First-principles data

compound  space group  case  functional  remark  result  lab value
Cu2MgHfO4  P2/m  temperature: 300  Boltzmann equation in PET-MAD, on a structure that the potential relaxed and DFT didn't  -  relative coherence contribution to the lattice thermal conductivity at room temperature (BTE, machine-learned potential) 2.73 %; 4ph share of the total scattering rate of heat-carrying phonons at room temperature (phonon BTE with an ML potential) 14.6 %; phonon mean-free-path at a normalised accumulated thermal conductivity of 0.5 at room temperature (Peierls–Boltzmann equation, ML interatomic potential) 33.6 nm; κ_L along a at room temperature (MLIP, BTE) 5.63 W/m-K; MLIP-based phonon thermal conductivity in the b direction at room temperature from Boltzmann transport theory 8.27 W/m-K; c-axis lattice thermal conductivity at room temperature from the Boltzmann transport equation with a machine-learned potential 11.24 W/m-K  -
N₃Ti₃V  Cm  (101)-oriented surface  DFT (PBEsol)  -  surface formation energy 1.96 J/m²  -
O₄SnZr  Pmmm  -  DD-r²SCANH with spin-orbit coupling  -  smallest vertical gap relative to the band gap E_g, both from DD-r2SCANH 0.00 eV  -
ScSe₂Te₂Y  P2₁  temperature: 300  r2SCAN meta-GGA  -  largest eigenvalue of κ_lat (r2SCAN, phonon BTE, T = 300 K) 1.02 W/m-K; lattice contribution to the thermal conductivity at room temperature (directional average, single isotope per element, r2SCAN + BTE) 0.79 W/m-K; proportion of heat-carrying phonon scattering due to four-phonon interactions in an r2SCAN BTE calculation at room temperature 9.7 %; MFP below which phonons contribute 50% of κ_lat at room temperature (r²SCAN, BTE) 4.6 nm; lattice thermal conductivity along the a axis at room temperature from the Boltzmann transport equation with r2SCAN 0.81 W/m-K; BTE-calculated b-direction phonon thermal conductivity κ_ph at room temperature in r2SCAN 0.56 W/m-K  -
DyTiNbO6  P21/c  -  Meep, on r²SCAN with the gap of HSE06  -  wire-grid polarizer extinction ratio at 193 nm 35.5 dB; TM transmittance of the wire-grid polarizer at 193 nm 22 %  -
tellurobismuthite (bismuth(III) telluride)  -  -  strained cells' levels (r²SCAN, without spin-orbit coupling)  -  deformation potential constant for holes 4.2 eV  -
CaTe₄Y₃  Pm3̄m  -  r²SCAN+rVV10  -  density ρ 5.77 g/cm³; formation energy with respect to competing phases 38 meV/atom; cohesive energy (E_coh) 4.78 eV per atom; electronic density of states at the Fermi level N(E_F) 0.49 per eV per atom  -
Ca₃GaN  Pm3̄m  (211)-oriented surface  r2SCAN meta-GGA  -  surface formation energy 0.77 J/m²  -
CuMo₂O₇  C2/m  -  a learned potential, harmonic, on a structure that the potential relaxed and DFT didn't  -  MLIP-predicted lowest ω_opt(Γ) (< 0 if imaginary) -169 cm^-1; highest zone-centre mode wavenumber from an ML force field neglecting LO/TO splitting 1006 cm^-1; phonon ω_min over cell-doubling q (ML potential, < 0 if imaginary) -165 cm^-1; wavenumber of the largest imaginary mode from a machine-learned force field (written as negative, 0 if absent) -169 cm^-1; MLIP maximum phonon frequency 1018 cm^-1  -
Ge₂Te₃  P3̄m1  -  optB86b-vdW  -  ΔE_f -0.04 eV per atom  -
vanadium monoxide (VO)  Cmcm  -  r²SCAN+U  -  average volume per atom 10.0 Å3/atom  VO (Fm-3m): volume = 8.74 Å³/atom (diffraction)
Li₄Te₄Th  P3̄m1  -  r²SCAN+D4  -  bulk elastic modulus 16 GPa  -
In₅Pb₂Te₂  P4/nmm  -  r²SCAN+rVV10  -  total magnetic moment per atom 0.00 μB/atom  -
Dy6MgSc2HfS14  P2/m  -  r²SCAN+rVV10  -  ΔE_f -2.26 eV per atom  -
Be₂S₂₀Si₉  P4̄2m  (111)-oriented surface  r2SCAN meta-GGA  -  surface formation energy 0.18 J/m²  -
Al₂B₈Co₇Fe₂  Imm2  (001)-oriented surface  r2SCAN meta-GGA  -  surface formation energy 2.06 J/m²  -
KLaSn2Te2O12  P312  temperature: 300, mass of: K, mass: 138.9  Boltzmann equation in r²SCAN, with K's mass set to 138.9  -  directionally averaged κ_L at room temperature from the r2SCAN phonon BTE with one element's mass altered 3.74 W/m-K; lattice thermal conductivity along the most conductive direction at room temperature (BTE, r2SCAN, atomic mass of one element changed) 5.14 W/m-K; κ_lat along the lowest-conductivity axis (T = 300 K, BTE, r²SCAN, mass of one atomic species changed) 0.95 W/m-K; ratio of κ_ph along the most conductive direction to that along the least conductive at room temperature with one element assigned a different mass (Boltzmann transport, r²SCAN meta-GGA) 5.43; r2SCAN BTE isotope-pure κ_ph at room temperature, averaged over directions, with one element assigned a different mass 3.79 W/m-K; r²SCAN BTE mode-averaged phonon linewidth normalized by frequency at room temperature with mass substitution on one element 1.24 %  -
AlAsO4  Cmmm  temperature: 300  r2SCAN meta-GGA  -  largest eigenvalue of κ_lat (r2SCAN, phonon BTE, T = 300 K) 69.33 W/m-K; lattice contribution to the thermal conductivity at room temperature (directional average, single isotope per element, r2SCAN + BTE) 49.14 W/m-K; proportion of heat-carrying phonon scattering due to four-phonon interactions in an r2SCAN BTE calculation at room temperature 3.3 %; MFP below which phonons contribute 50% of κ_lat at room temperature (r²SCAN, BTE) 67.0 nm; lattice thermal conductivity along the a axis at room temperature from the Boltzmann transport equation with r2SCAN 25.69 W/m-K; BTE-calculated b-direction phonon thermal conductivity κ_ph at room temperature in r2SCAN 52.10 W/m-K  -
Ca4Nd2Sn2CO  P4/mmm  -  r2SCAN meta-GGA  -  average volume per atom 24.4 Å3/atom  -
Hg3WO4  C2/c  temperature: 600, bands: hse06, carriers: holes, doping: 19  AMSET without the carriers' screening of phonons (r²SCAN's bands fitted to HSE06's, with spin-orbit coupling)  -  μ_p at 600 K from AMSET 9 cm2/V·s; hole mobility μ_h at 600 K along the second-highest-mobility axis (AMSET) 8 cm2/V·s; POP share of the total hole scattering rate at 600 K (pure crystal) 96 %; intrinsic hole–polar-phonon scattering rate at 600 K 322.7 per ps; AMSET carrier mobility at a p-type doping level of 10¹⁹ cm⁻³ and T = 600 K 8 cm2/V·s; σ (p = 10¹⁹ cm⁻³, 600 K, AMSET) 13 S/cm  -
Ga₃In₂O₉Sm  P6₃cm  -  HSE06 hybrid DFT  4f levels left out  calculated lowest direct bandgap 3.63 eV; calculated band gap with SOC 3.60 eV  -
MgPb₄Se₅  C2/m  -  r²SCAN+rVV10  -  average volume per atom 27.3 Å3/atom  -
Cd₃MgTe₄  Amm2  -  G0W0 with spin-orbit coupling  -  calculated band gap E_g 1.96 eV  -
GaLiN₄Zn₄  C2  -  HSE06 hybrid DFT  -  calculated lowest direct bandgap 1.31 eV; calculated band gap with SOC 1.31 eV; density ρ 5.83 g/cm³; formation energy with respect to competing phases 141 meV/atom  -
NO₅Sc₆  P3̄m1  -  isotropic Eliashberg theory in PBEsol  -  isotropic Eliashberg T_c 7.4 K  -
S₂SeSn₃  Pnma  -  r²SCAN+rVV10  -  density ρ 5.42 g/cm³; formation energy with respect to competing phases 3 meV/atom; cohesive energy (E_coh) 3.71 eV per atom  -
B₂Se₄Zn  I4̄  (102)-oriented surface  r²SCAN+rVV10  -  surface formation energy 0.59 J/m²  -
Fe₃O₈  R3̄m  -  r2SCAN meta-GGA  -  density ρ 4.22 g/cm³; formation energy with respect to competing phases 312 meV/atom; cohesive energy (E_coh) 4.19 eV per atom; electronic density of states at the Fermi level N(E_F) 0.21 per eV per atom  -
zinc tin phosphide (ZnSnP₂)  P4̄m2  -  DD-r²SCANH with spin-orbit coupling  -  smallest vertical gap relative to the band gap E_g, both from DD-r2SCANH 0.07 eV  -
Sr2CuTaO6  C2/m  -  r²SCAN+U  -  total magnetic moment per atom 0.00 μB/atom  -
Cu₂Nd₁₄P₆S₇  R3̄m  -  r²SCAN, from the optical spectrum  -  free-carrier plasma frequency ω_p 3.41 eV  -
B₆Co₁₃Ni₈Ta₂  Fm3̄m  -  r2SCAN meta-GGA  -  maximum atomic magnetic moment μ_max 2.03 μ_B; magnetization 0.75 T; abs((N_↑ − N_↓)/(N_↑ + N_↓)) at E_F 15 %; energy change from FM to the most stable non-FM ordering 30 meV per magnetic atom  -